First-principles data

At the SevenNet-0 (machine-learned potential) level, YScN2 [P4/mmm, #123] shows a Voigt–Reuss–Hill shear modulus of 99.91 GPa, a Young's modulus (Voigt–Reuss–Hill average) of 254.5 GPa, a C11 of 321.8 GPa, a C12 of 121.4 GPa, a C13 of 121.5 GPa and a C33 of 314.9 GPa.
According to DFT-PBE, ZrSnSe4 [P-4m2, #115] (pressurized to 1 GPa) has an average DOS within approximately ±0.2 eV of the Fermi level of 0.207 states/eV per atom.
According to DFT-PBE, hexagonal close-packed Mg (-2% equibiaxial strain in (0001)) has a volume of 22.2 Å³/atom. In experiments on unstrained Mg (P63/mmc), the volume is 23.24 Å³/atom (diffraction).
At the DFT-PBE level, AuPdSn2 [P-3m1, #164] shows a heat of formation of -0.35 eV per atom.
At the DFT-PBE level, SnCO4 [I-4, #82] ((001) biaxial strain, ε∥ = +2.4%, ε⊥ = 0) (remark: without LO-TO splitting) shows a highest phonon wavenumber at q = 0 (without LO–TO splitting) of 926 cm^-1.
According to DFT-r2SCAN, Ni3PdGeSi3 [Pm] (remark: doubtful: the k-mesh, or the interpolation on it, may be too coarse) has an average DOS within approximately ±0.2 eV of the Fermi level of 0.242 states/eV per atom.
According to CHGNet 0.3.0 (machine-learned potential), wurtzite BAs [P63mc, #186] (-1% equibiaxial strain in (0001)) has a volume of 14.0 Å³/atom. Experiment gives unstrained BAs (F-43m) a volume of 13.63 Å³/atom (diffraction).
According to PBE+D3(BJ), a free-standing 2D crystal of SnAsSe (lattice parameters set to GeAsSe values) has an ionization potential (IP) of 4.97 eV.